First-principles data

| Compound | Space group | System | Theory | Volume [Å³/atom] | measured |
|---|---|---|---|---|---|
| YTiSn | P4/nmm, No. 129 | - | PET-OMat-S (machine-learned potential) | 24.2 | - |
| face-centered cubic Li | - | - | PET-OMAD-S (machine-learned potential) | 20.2 | volume 21.35 Å³/atom (diffraction) |
| BaCd2Sb2 | P-3m1, No. 164 | - | PBEsol | 31.5 | - |
| CsCl-type PdCu | - | at 5 GPa | PBE | 13.3 | PdCu (Pm-3m) at ambient pressure: volume 13.34 Å³/atom (diffraction) |
| MoAg | Pmma, No. 51 | - | MACE-MPA-0 (machine-learned potential) | 16.6 | - |
| rock salt LiCl | Fm-3m, No. 225 | - | r2SCAN | 16.5 | volume 17.00 Å³/atom (diffraction) |
| TiNbCN | P3m1, No. 156 | - | PET-OMat-S (machine-learned potential) | 10.9 | - |
| β-MgPd3 | Pm-3m | - | r2SCAN | 15.2 | - |
| HfZrTi2N4 | P4/mmm, No. 123 | - | MACE-MPA-0 (machine-learned potential) | 10.9 | - |
| RbSe2 | I4/mmm, No. 139 | - | PBE+D3 | 36.5 | - |
| ZrSiC2 | R3m | - | PBEsol | 13.1 | - |
| ZrCo2Si2 | Fmmm, No. 69 | - | PET-OMAD-S (machine-learned potential) | 13.1 | - |
| c-BP | - | - | SevenNet-l3i5+D3(BJ) (machine-learned potential) | 11.4 | volume 11.77 Å³/atom (diffraction) |
| chalcopyrite LiGaTe2 | - | at 0.5 GPa | PET-OMAD-S (machine-learned potential) | 28.8 | - |
| GaAl2As3 | I-4m2, No. 119 | - | PBEsol | 22.9 | - |
| B1 PbSe | - | - | PBEsol | 28.4 | volume 28.67 Å³/atom (298 K, diffraction) |
| GaAlP2 | P-4m2 | - | PBE | 21.1 | - |
| AuAgLi2 | Fm-3m, No. 225 | - | r²SCAN+rVV10 | 14.7 | - |
| MgCdGe2O6 | R3 | - | PET-OMAD-S (machine-learned potential) | 10.5 | - |
| rock salt CaSe | - | +2% biaxial strain in the (001) plane | PBE+D3 | 26.8 | - |
| LiAuSn | P63/mmc, No. 194 | - | r²SCAN+rVV10 | 19.1 | volume 19.01 Å³/atom (diffraction) |
| D022 TaAl3 | I4/mmm, No. 139 | - | rev-vdW-DF2 | 15.8 | volume 15.75 Å³/atom (293 K, diffraction) |
| zinc blende BeS | - | -3% uniaxial strain along [111] | PBEsol | 13.9 | - |
| B4 MgS | - | - | PBEsol | 22.5 | MgS (Fm-3m): volume 17.61 Å³/atom (diffraction) |
| TaPd2 | Immm, No. 71 | - | LDA | 14.9 | volume 15.36 Å³/atom (diffraction) |
| TiMo | Cmme, No. 67 | - | EAM (force field) | 16.5 | - |
| CrB-type NbB | - | +0.5% uniaxial strain along [010] | PBEsol | 11.3 | unstrained NbB (Cmcm): volume 11.39 Å³/atom (diffraction) |
| δ-LiAlO2 | - | - | PET-OMat-S (machine-learned potential) | 8.0 | LiAlO2 (P41212): volume 10.43 Å³/atom (345 K, diffraction) |
| Sc2AlN3 | P-3m1 | +3% biaxial strain in the (10-10) plane | PBEsol | 10.7 | - |
| B2 TiRu | Pm-3m | at 4.5 GPa | r2SCAN | 14.1 | TiRu (Pm-3m) at ambient pressure: volume 14.47 Å³/atom (diffraction) |
| defect chalcopyrite ZnAl2Se4 | - | - | LDA | 22.7 | volume 23.58 Å³/atom (diffraction) |
| cooperite (PtS) | - | - | PBEsol | 18.3 | volume 18.36 Å³/atom (diffraction) |